Calculated properties

- Cs₂AgMnCl₆ (#139): HSE computed band-gap energy 1.19 eV
- CaSnN₂ (#166): r²SCAN computed band-gap energy 2.16 eV; vs experiment: band gap = 2.3 eV (UV-vis diffuse reflectance)